DFT results

We ran revPBE on cerium hexaboride (Pm3̄m) and found that its shear modulus (isotropic average) is 115 GPa, its E_iso is 280 GPa, its Poisson's ratio (polycrystalline average) is 0.214, its elastic stiffness constant C11 is 466 GPa, its elastic stiffness constant C12 is 11.8 GPa and its elastic stiffness constant C13 is 11.8 GPa. Experimentally, CeB6 (Pm-3m) has a C11 of 473 GPa (experiment of Lüthi et al. 1984) and a C12 of 19 GPa (CsCl-type).